First-principles data

| Compound | Symmetry | Theory | Result | measured |
|---|---|---|---|---|
| BaCoO2 | Cmcm | r2SCAN | ρ 5.852 g/cm³; mean nearest-neighbour distance 2.041 angstrom; lattice constant a 4.095 angstrom; lattice parameter b 16.29 angstrom; unit-cell edge length c 3.885 angstrom; average Co-site bond length (4 nearest neighbors) 1.895 angstrom | - |
| Ta4RhAu3 | I4/mmm | r2SCAN | ρ 17.57 g/cm³; mean nearest-neighbour distance 2.829 angstrom; lattice constant a 5.658 angstrom; unit-cell edge length c 8.369 angstrom; average bond length from Rh to its 12 closest atoms 2.873 angstrom; average bond length from Au to its 12 closest atoms 2.873 angstrom | - |
| hexagonal PdIn | P63/mmc | r2SCAN | ρ 9.075 g/cm³; mean nearest-neighbour distance 2.742 angstrom; lattice constant a 4.079 angstrom; unit-cell edge length c 5.618 angstrom; average Pd-site bond length (8 nearest neighbors) 2.759 angstrom | - |
| cubic InGe | Fd-3m | r2SCAN | ρ 6.893 g/cm³; mean nearest-neighbour distance 3.084 angstrom; lattice constant a 7.122 angstrom; average Ge-site bond length (8 nearest neighbors) 3.084 angstrom | - |
| tetragonal RuTiHfN3 | I4mm | r2SCAN | ρ 9.754 g/cm³; mean nearest-neighbour distance 2.069 angstrom; lattice constant a 3.108 angstrom; unit-cell edge length c 13.02 angstrom; average Ru-site bond length (6 nearest neighbors) 2.196 angstrom | - |
| monoclinic MgLiNaCl4 | P2/m | r2SCAN | ρ 2.146 g/cm³; mean nearest-neighbour distance 2.551 angstrom; lattice constant a 6.336 angstrom; lattice parameter b 3.703 angstrom; unit-cell edge length c 6.841 angstrom; β (conventional cell) 109.1 ° | - |
| VPd2Zn | Fmmm | PBEsol | ρ 9.845 g/cm³; mean nearest-neighbour distance 2.676 angstrom; lattice constant a 5.484 angstrom; lattice parameter b 5.493 angstrom; unit-cell edge length c 7.373 angstrom; average Zn-site bond length (12 nearest neighbors) 2.699 angstrom | - |
| monoclinic ordered Ga0.2In0.8As | Cm | r2SCAN | ρ 5.502 g/cm³; mean nearest-neighbour distance 2.570 angstrom; lattice constant a 14.11 angstrom; lattice parameter b 4.256 angstrom; unit-cell edge length c 10.43 angstrom; β (conventional cell) 119.4 ° | - |
| InAg6Al | P-6m2 | r2SCAN | ρ 9.350 g/cm³; mean nearest-neighbour distance 2.888 angstrom; lattice constant a 5.850 angstrom; unit-cell edge length c 4.728 angstrom; average In-site bond length (12 nearest neighbors) 2.921 angstrom | - |
| tetragonal Ta2TiHfGe2 | P4mm | r2SCAN | ρ 11.49 g/cm³; mean nearest-neighbour distance 2.693 angstrom; average bond length from Hf to its 5 closest atoms 2.753 angstrom; average bond length from Ti to its 5 closest atoms 2.753 angstrom | - |
| cubic AlCu4Zr | F-43m | r2SCAN | ρ 7.486 g/cm³; mean nearest-neighbour distance 2.582 angstrom; lattice constant a 6.913 angstrom; average Zr-site bond length (16 nearest neighbors) 2.898 angstrom | - |
| tetragonal ordered Co2Si0.5Ge0.5 | P4/mmm | PBEsol | ρ 7.591 g/cm³; mean nearest-neighbour distance 2.267 angstrom; average bond length from Si to its 8 closest atoms 2.257 angstrom; average bond length from Ge to its 8 closest atoms 2.317 angstrom | - |
| hexagonal Al3AuLa3Si2 | P-62m | r2SCAN | ρ 6.097 g/cm³; mean nearest-neighbour distance 2.892 angstrom; lattice constant a 7.292 angstrom; unit-cell edge length c 4.441 angstrom; average Au-site bond length (9 nearest neighbors) 2.869 angstrom | - |
| tetragonal CuLa2Sr | P4mm | PBEsol | ρ 5.767 g/cm³; mean nearest-neighbour distance 3.224 angstrom; lattice constant a 3.678 angstrom; unit-cell edge length c 9.132 angstrom; average Cu-site bond length (8 nearest neighbors) 3.151 angstrom | - |
| monoclinic SnCdLi2SeSTe2 | Cm | r2SCAN | ρ 4.468 g/cm³; mean nearest-neighbour distance 2.548 angstrom; lattice constant a 8.450 angstrom; lattice parameter b 8.814 angstrom; unit-cell edge length c 7.406 angstrom; β (conventional cell) 124.6 ° | - |
| orthorhombic Al5P3Se3 | Pmm2 | r2SCAN | ρ 3.112 g/cm³; mean nearest-neighbour distance 2.364 angstrom; lattice constant a 3.867 angstrom; lattice parameter b 11.60 angstrom; unit-cell edge length c 5.529 angstrom; average P-site bond length (4 nearest neighbors) 2.376 angstrom | - |
| trigonal ScGe2SbSe5 | P3m1 | r2SCAN+rVV10 | ρ 5.225 g/cm³; mean nearest-neighbour distance 2.657 angstrom; lattice constant a 3.865 angstrom; unit-cell edge length c 17.36 angstrom; average Sb-site bond length (6 nearest neighbors) 2.891 angstrom | - |
| Hg5MgSe2Te4 | P3m1 | r2SCAN | ρ 7.068 g/cm³; mean nearest-neighbour distance 2.750 angstrom; lattice constant a 4.551 angstrom; unit-cell edge length c 22.21 angstrom; average Mg-site bond length (4 nearest neighbors) 2.786 angstrom | - |
| tetragonal Sc4Lu | I4/mmm | PBEsol | ρ 4.850 g/cm³; mean nearest-neighbour distance 3.225 angstrom; lattice constant a 3.256 angstrom; unit-cell edge length c 22.91 angstrom; average Lu-site bond length (12 nearest neighbors) 3.280 angstrom | - |
| monoclinic Ag4SiGeSe6 | Cm | r2SCAN | ρ 5.517 g/cm³; mean nearest-neighbour distance 2.416 angstrom; lattice constant a 7.403 angstrom; lattice parameter b 12.21 angstrom; unit-cell edge length c 7.406 angstrom; β (conventional cell) 115.2 ° | - |
| chalcopyrite-type CuPN2 | - | PBEsol | ρ 5.370 g/cm³; mean nearest-neighbour distance 1.758 angstrom; lattice constant a 4.417 angstrom; unit-cell edge length c 7.769 angstrom; average Cu-site bond length (4 nearest neighbors) 2.063 angstrom | a = 4.503, c = 7.616 Å (powder X-ray diffraction) |
| tetragonal KP3 | I4/mcm | r2SCAN | ρ 1.767 g/cm³; mean nearest-neighbour distance 2.342 angstrom; lattice constant a 7.710 angstrom; unit-cell edge length c 8.348 angstrom; average K-site bond length (8 nearest neighbors) 3.520 angstrom | - |
| cubic ordered LiMg0.5Zn0.5 | Fm-3m | r2SCAN | ρ 2.583 g/cm³; mean nearest-neighbour distance 2.786 angstrom; lattice constant a 6.434 angstrom; average Zn-site bond length (8 nearest neighbors) 2.786 angstrom | - |
| tetragonal Fe2NbZr | P4/mmm | r2SCAN | ρ 7.918 g/cm³; mean nearest-neighbour distance 2.690 angstrom; lattice constant a 3.129 angstrom; unit-cell edge length c 6.337 angstrom; average Nb-site bond length (8 nearest neighbors) 2.657 angstrom | - |